Computed values

Calculations on BaSnZr2O6 (Pmm2) (-0.5% biaxial strain in the (001) plane) with DFT (PBEsol) yield a volume of 14.4 Å³ per atom.
With DFT (PBE), we obtain for Cu2InGaSe4 (I-42m, #121) a volume of 24.1 Å³ per atom.
Calculations on Si2CGe (P-4m2, #115) with optB88-vdW yield a volume of 15.5 Å³ per atom.
Calculations on In2AlN3 (C2/m, #12) with DFT (r2SCAN) yield a volume of 11.4 Å³ per atom.
With DFT (PBEsol), we obtain for HfZr3C4 (P4/mmm, #123) ((001) biaxial strain, ε = +1%) a volume of 12.8 Å³ per atom.
With DFT (PBE), we obtain for AuAg9In2 (Cmmm, #65) a volume of 18.6 Å³ per atom.
Calculations on MgO (Fm-3m) with CHGNet 0.3.0 (machine-learned potential) yield a volume of 9.6 Å³ per atom. Measurements on it find a volume of 9.34 Å³/atom (diffraction).
With DFT (PBEsol), we obtain for GaAlN2 (P3m1, #156) ((10-10) biaxial strain, ε = +1.5%) a volume of 11.1 Å³ per atom.
Calculations on Co (Fd-3m, #227) with SevenNet-l3i5 (machine-learned potential) yield a volume of 11.5 Å³ per atom. In the lab, Co (Fm-3m) shows a volume of 11.13 Å³/atom (291 K, diffraction).
With GFN1-xTB (tight binding), we obtain for Bi2Te3 (R-3m) a volume of 30.3 Å³ per atom. As measured, Bi2Te3 (R-3m) has a volume of 33.87 Å³/atom (diffraction).
Calculations on 1T-HfSe2 (P-3m1, #164) with MACE-MPA-0+D3(BJ) (machine-learned potential) yield a volume of 23.9 Å³ per atom.
Calculations on SrCa (R-3m) with DFT (PBEsol) yield a volume of 46.0 Å³ per atom.
With SevenNet-l3i5 (machine-learned potential), we obtain for ZrTaC2 (Pmm2, #25) ((001) biaxial strain, ε = -1.5%) a volume of 11.9 Å³ per atom.
With DFT (PBEsol), we obtain for Sr3ZrHf2O9 (P4/mmm, #123) ((001) biaxial strain, ε = -1.5%) a volume of 13.6 Å³ per atom.
With DFT (PBE), we obtain for Sn2Ge2SeTe3 (Cm, #8) a volume of 29.5 Å³ per atom.
Calculations on Ge5SnN8 (Pm, #6) ((100) biaxial strain, ε = -0.5%) with PET-OMat-S (machine-learned potential) yield a volume of 13.3 Å³ per atom.
Calculations on HfVO4 (Cmmm, #65) (under uniaxial strain of -0.8% in the [100] direction) with DFT (PBE) yield a volume of 11.4 Å³ per atom.
With EAM (force field), we obtain for CoPtAl2 (P4/mmm, #123) (external pressure of 6 GPa) a volume of 13.3 Å³ per atom.
With DFT (PBEsol), we obtain for O3-NaCoO2 (R-3m, #166) a volume of 9.3 Å³ per atom.
Calculations on HgZn7SeTe7 (Pm, #6) (under uniaxial strain of +1% in the [001] direction) with DFT (r2SCAN) yield a volume of 28.8 Å³ per atom.
With PET-OMat-S (machine-learned potential), we obtain for ScNbSn2 (Pmn21, #31) a volume of 22.2 Å³ per atom.
Calculations on LaScS3 (R3m, #160) (external pressure of 4.5 GPa) with MACE-MPA-0 (machine-learned potential) yield a volume of 22.9 Å³ per atom.
With PBE+U, we obtain for Li3Fe4NiO8 (C2/m, #12) a volume of 9.4 Å³ per atom.
Calculations on Ni3Sn2Bi2 (C2/m, #12) ((010) biaxial strain, ε = -3%) with PET-OMat-S (machine-learned potential) yield a volume of 19.1 Å³ per atom.
With GFN1-xTB (tight binding), we obtain for rhombohedral graphite (C) (R-3m, #166) (C2/m starting geometry) a volume of 8.5 Å³ per atom. In experiments on it, the volume is 8.74 Å³/atom (diffraction).
With PET-MAD-S 1.6+D3(BJ) (machine-learned potential), we obtain for Zr3TiS4Se4 (P3m1, #156) a volume of 23.1 Å³ per atom.
With DFT (PBEsol), we obtain for HfZrTiN3 (P3m1, #156) ((0001) biaxial strain, ε = -1.5%) a volume of 10.7 Å³ per atom.
With DFT (PBE), we obtain for cubic ZrO2 (Fm-3m, #225) a volume of 11.2 Å³ per atom. As measured, it has a volume of 10.99 Å³/atom (diffraction).
With DFT (LDA), we obtain for Pb6S3SeTe2 (C2/m) (-1% biaxial strain in the (100) plane) a volume of 27.0 Å³ per atom.
Calculations on CaMgW2Se8 (I-4, #82) with DFT (PBEsol) yield a volume of 26.1 Å³ per atom.
With DFT (LDA), we obtain for Mn2SeTe (P-6m2, #187) ((11-20) biaxial strain, ε = +1%) a volume of 19.6 Å³ per atom.
With PET-MAD-S 1.6 (machine-learned potential), we obtain for SnBe4SSe4 (Imm2, #44) a volume of 19.5 Å³ per atom.